Crystal	Symmetry	System	Theory	Bulk elastic modulus [GPa]	measured
SrNi2Al9	No. 191	-	PBEsol	85	-
Mg4Bi	P-3m1	-	PET-OMat-S (machine-learned potential)	40	-
ZrTaSnSe6	No. 156	-	rVV10	37	-
Cu2AuAg6Sn3	C2/m	-	PBEsol	109	-
Ga2TaNbO8	No. 65	-	SevenNet-l3i5 (machine-learned potential)	180	-
Cu2Ag2Zn	No. 139	-	PET-OMat-S (machine-learned potential)	106	-
WC-type NbN	P-6m2	at 2.5 GPa	r2SCAN	343	NbN (hexagonal epsilon-NbN, P63/mmc) at ambient pressure: bulk modulus 373.3 GPa (ceramic, 300 K, ultrasonic interferometry)
Co2NiAl3	C2/m	-	PBEsol	172	-
Zn6SSe4Te	P3m1	-	PET-MAD-S 1.6 (machine-learned potential)	60	-
Ba3Ti2SnO9	P-3m1	-	rigid-ion Morse (force field)	160	-
HfTiNiW3	No. 160	-	PET-OMat-S (machine-learned potential)	197	-
Cu2PbSe2Te	No. 44	-	PET-MAD-S 1.6 (machine-learned potential)	53	-
MgCN2	No. 166	-	PBEsol	104	-
Ir2InSn	P4/mmm	-	PET-OMAD-S (machine-learned potential)	188	-
YCu2Si	No. 194	-	PET-MAD-S 1.6 (machine-learned potential)	108	-
ScRhZn3Cd	R3m	-	PBEsol	120	-
Ge2Si3	No. 74	-	r2SCAN	85	-
Ga5PSb4	I-4	-	PBEsol	57	-
Sr4ZnO5	No. 139	-	PBEsol	91	-
RbAgS	P63/mmc	-	PBEsol	37	-
Zr3TiAg2Cu2	No. 107	-	PBEsol	127	-
YRu6P4	P-6m2	-	PBEsol	258	-
Mg2ZrPt3	No. 123	-	PBEsol	136	-
MgIn2SnO6	No. 164	-	rVV10	105	-